DFT results

We ran PET-MAD-S 1.6 (machine-learned potential) on NbTiSi2 [Pmn21] and found that its lowest optical phonon at the zone centre (negative if imaginary) is 158.7 cm⁻¹. When the yttrium scandium oxide YSc3O8 [Cm, No. 8] is calculated with DFT-PBEsol, the static permittivity is 13.3. We ran DFT-PBEsol on the calcium cadmium aluminum oxide CaCdAl8O14 [C2, No. 5] (+1.5% uniaxial strain along [010]) and found that its lowest optical phonon at the zone centre (negative if imaginary) is 23.26 cm⁻¹, its mean electronic relative permittivity is 2.985 and its long-wavelength refractive index (mean over directions) is 1.728. We ran DFT-r2SCAN on the strontium indium sulfide SrIn2S4 [I422, No. 97] and found that its volume is 26.3 Å³/atom. Experiment gives SrIn2S4 (Fddd) a volume of 25.66 Å³/atom (diffraction). We ran HSEsol on CsCl-type PdLi and found that its density of states within about 0.2 eV of the Fermi level is 0.186 states/eV per atom and its mean Fermi velocity is 11.52 10⁵ m/s. We ran DFT-HSE06 on intermetallic Ca3MgCu2 [P4/mmm, No. 123] (+0.5% biaxial strain in the (100) plane) and found that its computed band gap is 0.00 eV. When the cadmium mercury zinc telluride CdHgZnTe3 [P3m1, No. 156] is calculated with DFT-r2SCAN, the energy of formation is -0.42 eV/atom. When Ca2LiO2Br [R-3m, No. 166] is calculated with r2SCAN+D4, the volume is 18.6 Å³/atom. When Sc2In2GaN5 [C2/m] is calculated with DFT-r2SCAN, the mean distance from the Ga site to its 6 nearest neighbours is 2.196 Å. We ran DFT-PBEsol on orthorhombic BeSiN2 [Pna21] (-1.6% biaxial strain in the (001) plane) and found that its energy relative to the unstrained cell is 8.051 meV/atom and its mean in-plane stress, positive in tension is -9.972 GPa. We ran LDA (VWN) on BaAu2Ge2 [I4/mmm] and found that its density of states within about 0.2 eV of the Fermi level is 0.371 states/eV per atom. We ran DFT-HSE06 on the copper mercury lead sulfide Cu2HgPbS4 [I-42m, No. 121] (at 2 GPa) (remark: without LO-TO splitting) and found that its top optical phonon is 330 cm-1.